Simulation summary

Compound  Space group  Case  Method  Result  expt.
Be₂BPN₄  No. 82  -  r²SCAN, Reuss's bound at 300 K  r2SCAN-calculated K_Reuss at 300 K 263.4 GPa  -
InP  No. 136  -  r²SCAN+rVV10  magnetic moment 0.0 μB/atom  -
monoclinic Dy₂O₃  No. 12  -  LDA  bulk modulus B 171 GPa  Dy2O3 (Ia-3): bulk modulus = 150 GPa (293 K)
Mo₃Ni₂O₁₁(001) surface  No. 2  -  r²SCAN+U+rVV10  ionization energy 8.7 eV  -
Mg2RhSi  P63/mmc  -  r²SCAN  modulus of rigidity 67 GPa; E-modulus 164 GPa  -
Tc₄Mo₁₈Nb₃S₄₇(001) surface  No. 8  -  r²SCAN+rVV10  surface energy γ 0.2 J/m²  -
Pd₇B₄(100) surface  No. 14  -  r²SCAN  surface energy γ 1.4 J/m²  -
In₈Ge₆BPO₂₈(010) surface  No. 8  -  r²SCAN  surface energy γ 1.4 J/m²  -
beta-Ga₂Se₃  No. 9  -  HSE06  calculated lowest direct bandgap 2.10 eV; calculated energy gap including spin-orbit interaction 2.03 eV; mass per unit volume 4.90 g/cm^3; decomposition energy ΔEd (compound minus competing phases) -16 meV per atom  band gap = 2.28 eV (optical absorption edge), band gap = 1.96 eV (β, 300 K, indirect, electroabsorption)
Au₂TaTi₂N₂  No. 166  -  r²SCAN  enthalpy of formation -1.0 eV/atom  -
BiSn₁₂Zn₁₂As₆P₁₇  No. 5  -  r²SCANh  calculated band-gap energy 1.4 eV  -
Hf₆TeO₁₄  No. 2  face: (3 1 -1)  r²SCAN  Wulff-averaged surface energy 0.88 J/m²; percentage of total facet area from the dominant form in the equilibrium morphology 49 %; flatness of the equilibrium crystal habit 2.24; Wulff shape elongation 1.14; sphericity of the Wulff shape 0.79; formation energy of a 5-nanometer particle -3.273 eV/atom  -